Computed values

When B1 C3 U3 (space group P4/mmm, no. 123) is calculated with r2SCAN, the calculated band gap is 0.00 eV. When CsHg3Cl6 (space group I4/mmm) is calculated with r2SCAN+rVV10, the formation energy is -1.01 eV/atom. We ran r2SCAN+U on Mg5 Mn2 O8 (space group Immm, no. 71) and found that its density is 3.95 g/cm³ and its energy above competing phases is 26 meV/atom. As measured, Ir1 Sn1 (P63/mmc) has a volume of 19.05 Å³/atom (diffraction). We ran PBE on Ir1 Sn1 (space group P2<sub>1</sub>/m, no. 11) and found that its volume is 19.7 Å³/atom. We ran PBE on As2 Rb2 Si1 (space group Ibam, no. 72) and found that its net magnetic moment is 0.00 μB/atom. We ran r2SCAN on Cu1 Fe1 O5 P1 (space group C2/c, no. 15) and found that its density is 4.44 g/cm³, its energy above competing phases is 29 meV/atom and its cohesive energy is 5.03 eV/atom. In the lab, LaZn2Al2 (I4/mmm) shows a volume of 20.29 Å³/atom (diffraction). We ran r2SCAN on LaZn2Al2 (space group I4/mmm) and found that its volume is 19.8 Å³/atom. We ran PBE on CuPO3 (space group R32) and found that its net magnetic moment is 0.00 μB/atom. We ran r2SCAN+U on Ca1 Cr1 F6 Li1 (space group P-31c, no. 163) (remark: the magnetic order is undecided) and found that its net magnetic moment is 0.33 μB/atom. When Fe<sub>3</sub>(HPO<sub>4</sub>)<sub>2</sub>(OH)<sub>5</sub>·2H<sub>2</sub>O (space group Cm, no. 8) is calculated with r2SCAN+U+rVV10, the density is 2.98 g/cm³. When AgPbF8 (space group C2/m) is calculated with PBE, the calculated band gap is 0.38 eV. When Br1 Cl2 Cs1 Sn1 (space group P4/mbm, no. 127) is calculated with HSEsol, the net magnetic moment is 0.00 μB/atom. We ran r2SCAN+rVV10 on In4AsP3 (space group Amm2) and found that its density is 4.98 g/cm³, its energy above competing phases is 4 meV/atom and its cohesive energy is 3.39 eV/atom. When SrCrAs (space group P4/nmm) is calculated with r2SCAN, the net magnetic moment is 0.00 μB/atom. When Sb (space group P63/mmc) is calculated with PBE, the net magnetic moment is 0.00 μB/atom. Experimentally, K2 Mn1 O4 (Pnma) has a formation enthalpy of -1180 kJ/mol (orthorhombic). We ran r2SCAN+U on K2 Mn1 O4 (space group Pnma, no. 62) and found that its formation energy is -1.69 eV/atom.